We ran r2SCAN on hexagonal Zr3C2 (P6_3/mmc) and found that its mass density is 6.225 g cm⁻³, its average nearest-neighbor distance is 2.275 angstrom, its lattice constant a is 3.325 angstrom, its c is 16.59 angstrom and its d_avg (Zr site to first-shell neighbours) is 2.317 angstrom.
When orthorhombic CuK2As (Cmcm) is calculated with PBE, the hole eff. mass (directional harmonic avg.) is 1.675 m0.
When monoclinic AlAuO3 (C2/c) is calculated with HSE06@PBE, the computed electronic band gap is 2.96 eV.
We ran PBE0 on tetragonal Al2GaSb3 (I-4m2) and found that its computed electronic band gap is 1.90 eV.
When monoclinic Cu8Ag6PtNi (Pm) (-2.4% biaxial strain in the (010) plane) is calculated with PBEsol, the maximum first-shell bond length around platinum is 2.783 angstrom and the out-of-plane strain normal to (010) is 2.847 %.
We ran PBEsol on cubic TiSrO3 (Pm-3m) (+0.75% biaxial strain in the (001) plane) (remark: doubtful) and found that its hole eff. mass (directional harmonic avg.) is 1.124 m0.
When monoclinic V2S5 (P2/m) (at 1.5 GPa) is calculated with PBE, the mass density is 2.890 g cm⁻³, the average nearest-neighbor distance is 2.253 angstrom and the minimum distance from V to any other atom is 2.195 angstrom. In the lab, V2S5 (phase not stated) at ambient pressure shows a density of 3 g/cm³ (specific gravity).
When rhombohedral Sn3HfS8 (R-3m) (-0.5% uniaxial strain along [1-100]) is calculated with PBE, the mean ε_trans is 0.115 %.
When wurtzite BN (+1% biaxial strain in the (0001) plane) is calculated with PBE+D3(BJ), the cell volume per atom is 6.0 Å³ per atom. Experimentally, unstrained BN (F-43m) has a volume of 5.91 Å³/atom (diffraction).
We ran PBEsol on Pt3NiGe2Si2 (Pm) (-4.5% biaxial strain in the (001) plane, other dimensions held) and found that its mean density of states in a window of roughly ±0.2 eV centred on E_F is 0.275 states/eV per atom, its elastic strain energy is 89.92 meV atom⁻¹ and its direction-averaged in-plane stress σ_ip (positive for tension) is -23.66 GPa.
When MgCd2CoO4 (P3m1) is calculated with SevenNet-0 (machine-learned potential) (remark: not the ground state; without LO-TO splitting), the maximum zone-center phonon frequency (no LO-TO splitting) is 528 1/cm.
We ran PBEsol on trigonal TaTiZrN3 (P-3m1) (P-3m1 order with 33% unlike pairs) and found that its mass density is 9.542 g cm⁻³, its average nearest-neighbor distance is 2.171 angstrom, its lattice constant a is 3.094 angstrom and its c is 15.20 angstrom.
When trigonal NbLiO2 (P3m1) (at 6 GPa) is calculated with LDA, the computed electronic band gap is 0.00 eV.
We ran LDA on orthorhombic VTiO4 (Cmmm) (-2.4% biaxial strain in the (100) plane) and found that its mean density of states in a window of roughly ±0.2 eV centred on E_F is 0.490 states/eV per atom, its spin polarization around the Fermi energy is 70.41 % and its max. atomic spin moment m_s is 0.696 μB.
We ran PBEsol on Au2In2SnSb (Pmm2) and found that its mean density of states in a window of roughly ±0.4 eV centred on E_F is 0.386 states/eV per atom.
We ran PBE on zircon-type VLuO4 (+4.5% uniaxial strain along [001], other dimensions held) and found that its average nearest-neighbor distance is 1.824 angstrom, its shortest O–neighbor distance in the first coordination shell is 1.732 angstrom and its maximum first-shell bond length around oxygen is 1.732 angstrom.
We ran PBEsol on rhombohedral FeNi (R-3m) and found that its ω_p ∥ c is 5.491 eV, its orientation-averaged ρλ product is 6.578 10⁻¹⁶ Ω m², its in-plane ρ_0 × λ (⊥ c) is 5.745 10⁻¹⁶ Ω m² and its bulk resistivity × MFP, c direction is 9.267 10⁻¹⁶ Ω m².
We ran PET-OMat-S (machine-learned potential) on trigonal W2N (P-31m) (+2% biaxial strain in the (0001) plane) and found that its cell volume per atom is 12.6 Å³ per atom.
We ran PBEsol on Fe4Ni (C2/m) (remark: doubtful: it includes the strain energy of another functional's geometry) and found that its heat of formation is 0.10 eV atom⁻¹.
When tetragonal CrAsO4 (I-4) is calculated with CHGNet 0.3.0 (machine-learned potential), the bulk modulus K is 21 GPa.
When hexagonal NaCl (P6_3/mmc) (started as wurtzite) is calculated with PBE0@PBE, the computed electronic band gap is 6.79 eV. In experiments on NaCl (NaCl structure, Fm-3m), the band gap is 8.6 eV.
We ran PET-MAD-S 1.6 (machine-learned potential) on ZrTi3Si4 (Pm) (+1.2% biaxial strain in the (100) plane) and found that its cell volume per atom is 15.9 Å³ per atom.
We ran PET-OMat-S (machine-learned potential) on tetragonal AlIn2SbAs2 (I-4m2) (-1% biaxial strain in the (001) plane) and found that its elastic strain energy is 1.255 meV atom⁻¹ and its direction-averaged in-plane stress σ_ip (positive for tension) is -0.689 GPa.
We ran PBEsol on rhombohedral MgB2HfO6 (R-3) and found that its lowest q = 0 optical phonon frequency ν_opt (minus sign if imaginary) is 163.6 1/cm, its mean high-frequency relative permittivity is 3.507, its polarization-averaged long-wavelength refractive index is 1.873 and its birefringence (n_e − n_o) is -0.133.
We ran PBE+U on La3Co5HfO14 (P1) and found that its cell volume per atom is 13.5 Å³ per atom.
When orthorhombic ZrSi3O8 (Cmmm) (on the lattice of GeSi3O8) is calculated with PBEsol, the average nearest-neighbor distance is 1.769 angstrom and the average of the 6 shortest interatomic distances from the Zr site is 1.974 angstrom.
We ran PBE on tetragonal NiPt2Fe (P4/mmm) (+1% uniaxial strain along [001]) and found that its computed electronic band gap is 0.00 eV.
When orthorhombic ZrPbO3 (Amm2) is calculated with LDA, the cell volume per atom is 14.1 Å³ per atom. In experiments on ZrPbO3 (Amm2), the volume is 14.36 Å³/atom (diffraction).
We ran PBE on trigonal WC2SiO8 (P3) (remark: doubtful: it includes the strain energy of another functional's geometry) and found that its heat of formation is -1.35 eV atom⁻¹.
We ran SevenNet-l3i5 (machine-learned potential) on tetragonal SnZrBa2O6 (P4/mmm) and found that its cell volume per atom is 15.0 Å³ per atom.
When trigonal CrMo2Hf3N6 (P3m1) is calculated with r2SCAN (remark: not the ground state), the net magnetization is 0.20 μ_B/atom.
We ran r2SCAN on orthorhombic Ta2TiZrSi2 (Amm2) and found that its cell volume per atom is 16.9 Å³ per atom.